Simulation summary

Compound	Symmetry	Case	Functional	Remark	Result	measured
rock-salt YN	Fm-3m	+2.4% shear strain between [001] and [110]	hybrid DFT (HSE06)	-	computed band gap E_g 1.02 eV	unstrained YN (Fm-3m): band gap 1.5 eV
Mg2Zn3S4Te	R3m, rhombohedral	-	DFT-PBEsol	-	bulk modulus 61 GPa	-
zircon-type scandium vanadate	-	-	HSE03	-	computed band gap E_g 3.89 eV	optical gap 3.49 eV (77 K, lowest band of the luminescence excitation spectrum)
MgRuSi2O6	C2/m, monoclinic	-	DFT (r2SCAN)	-	V/N 10.6 Å^3/atom	-
CsK2Rb2F5	C2/m, monoclinic	uniaxially strained by -1% along [001]	DFT-PBEsol	without LO-TO splitting	highest phonon wavenumber at q = 0 (without LO–TO splitting) 243 cm⁻¹	-
AuAsO2	P2_1/m, monoclinic	-1.6% equibiaxial strain in (001)	DFT (r2SCAN)	doubtful: this method may have relaxed the cell to another structure than the given one	ε(0) 11.2	-
Hf2NbGe	P4/mmm, tetragonal	-	rSCAN	-	E_f -0.37 eV/atom	-
Zn2AlNO2	Cmc2_1, orthorhombic	-	DFT-PBEsol	-	polycrystalline shear wave velocity 3.509 km s⁻¹; Θ_D (elastic) 522.5 K	-
SrCuZn2In	Imm2, orthorhombic	-	r2SCAN+SOC	-	DOS near E_F (about ±0.2 eV) 0.499 states/eV per atom	-
Ga3AlP2As2	R3m, rhombohedral	under biaxial strain of +3% in the (11-20) plane, other dimensions fixed	r2SCAN+D3(BJ)-ATM	-	computed band gap E_g 1.15 eV	-
Cr4Te3Se5	R3, rhombohedral	-	DFT (r2SCAN)	-	V/N 21.4 Å^3/atom	-
Ga2AlPSb2	P3m1	-2% biaxial strain in the (10-10) plane	HISS	-	V/N 25.0 Å^3/atom	-
B2NP	P-4m2, tetragonal	under 2 GPa	PBE0	-	computed band gap E_g 2.10 eV	-
Mn5Ga	Cmmm, orthorhombic	-	PET-OMat-S (machine-learned potential)	-	E_f -0.05 eV/atom	-
Zr3TiN4O2	Cm, monoclinic	-	DFT-PBEsol	-	bulk modulus 174 GPa	-
AuBiF4	I4_1/amd, tetragonal	-	DFT (r2SCAN)	-	ε(0) 49.5	-